Computed values

Formula; Symmetry; System; Method; Remark; Result; measured
tetragonal TiNb5Mn9Sn5; I-4; double counting: fixed, bands: r2scan, kelvin: 600; r2SCAN+DMFT at 600 K with a fixed double counting, paramagnetic; -; "PM-state E_gap (DMFT) 0.0 eV; largest screened local moment along one axis from paramagnetic DMFT 1.03 μ_B; largest equal-time local moment along one axis in DMFT 2.30 μ_B"; -
orthorhombic HgF2; Cmce; -; r2SCAN meta-GGA; -; heat of formation -1.6 eV per atom; HgF2 (cubic, Fm-3m): formation enthalpy = -422.6 kJ/mol, or -1.46 eV/atom (298 K)
monoclinic BiTiOsO6; P21; -; HSE06 hybrid DFT; -; magnetic moment per atom 0.0 μB/atom; -
triclinic Ga3C; P-1; -; r2SCAN meta-GGA; -; heat of formation 0.0 eV per atom; -
tetragonal AcSbS3; I4/mcm; -; r2SCAN+rVV10; without spin-orbit coupling; theoretical band gap E_g 0.0 eV; -
tetragonal TaFe4P2; P42/mnm; -; r2SCAN with spin-orbit coupling, self-consistent; -; "MCA constant K from self-consistent r2SCAN calculations -0.43 MJ/m³; magnetocrystalline anisotropy energy per magnetic site in r2SCAN with self-consistent spin-orbit coupling -0.056 meV"; -
cubic Cr3FeNiSiC; F-43m; -; r2SCAN meta-GGA; -; "shear modulus 116 GPa; modulus of elasticity in tension 285 GPa"; -
AgZn2InSe4; P-3m1; -; r2SCAN+rVV10; -; incompressibility 67 GPa; -
Sr3Co2O6; R-3c; -; r2SCAN+U; -; "maximum local magnetic moment 2.95 μ_B; μ_0M_s 0.00 T; energy by which FM order is favored over the best competing order -1 meV per magnetic atom"; saturation moment per atom = 0.4091 μB (powder, in a saturating field, SQUID magnetometry)
orthorhombic InSb; Pmma; -; r2SCAN+rVV10; -; "shear modulus 16 GPa; modulus of elasticity in tension 43 GPa"; "InSb (F-43m): shear modulus = 22.1 GPa (isotropic average of measured elastic constants); InSb (zincblende, F-43m): Young's modulus = 61.9 GPa (isotropic polycrystal average)"
tetragonal ZrNbFe2Ru2Sn2; P-4m2; -; r2SCAN+rVV10; -; magnetic moment per atom 0.0 μB/atom; -
triclinic CaAl2TaS6; P-1; -; r2SCAN+rVV10; -; "maximum local magnetic moment 0.34 μ_B; μ_0M_s 0.00 T; energy by which FM order is favored over the best competing order -25 meV per magnetic atom"; -
Cr2GeC; R-3m; -; r2SCAN meta-GGA; -; "shear modulus 82 GPa; modulus of elasticity in tension 204 GPa"; Cr2GeC (P63/mmc): shear modulus = 80 GPa (ultrasound), Young's modulus = 200 GPa (polycrystal)
orthorhombic CoAlBO4; Pnma; element: Co; PBEsol+U+V; -; "mean Hubbard parameter U from linear-response calculations 7.41 eV; linear-response inter-site V averaged over the ligands 0.72 eV; PBEsol+U+V d-orbital weight at the VBM 15 %"; -
rhombohedral Cu3GaO6; R-3m; -; r2SCAN meta-GGA; -; cell volume per atom 13 A^3/atom; -
tetragonal Co2CuAl3 (001) surface; P4/mmm; -; r2SCAN meta-GGA; -; work function 4.5 eV; -
beta-AgBiSe2 (01-15) surface; -; -; r2SCAN+rVV10; -; surface energy σ 0.5 J/m²; -
LaInGa2O6; P-31m; -; r2SCAN meta-GGA; -; theoretical band gap E_g 3.8 eV; -
rhombohedral VSeF2; R-3m; -; r2SCAN+U+rVV10; the magnetic order is undecided; magnetic moment per atom 0.8 μB/atom; -
hexagonal Ca3Ni5 (10-14) surface; P63/mmc; -; r2SCAN meta-GGA; -; surface energy σ 1.1 J/m²; -
cubic Cs2Mg2Be3F12; P213; -; DD-RSH-CAM with spin-orbit coupling; -; theoretical band gap E_g 14.2 eV; -
orthorhombic ZrGaGe6; Pmma; -; r2SCAN meta-GGA; -; magnetic moment per atom 0.0 μB/atom; -
hexagonal Nb3V2N6; P63/mcm; -; PBEsol+DMFT at 600 K with a fixed double counting, paramagnetic; -; "PM-state E_gap (DMFT) 0.0 eV; DFT+DMFT mass enhancement factor 1.40; linear specific-heat coefficient γ (DMFT, per f.u.) 21.7 mJ/(mol K²); largest equal-time local moment along one axis in DMFT 1.72 μ_B; largest screened local moment along one axis from paramagnetic DMFT 0.38 μ_B"; -
rhombohedral CsZr3F13; R-3m; -; r2SCAN+rVV10; -; "shear modulus 25 GPa; modulus of elasticity in tension 63 GPa"; -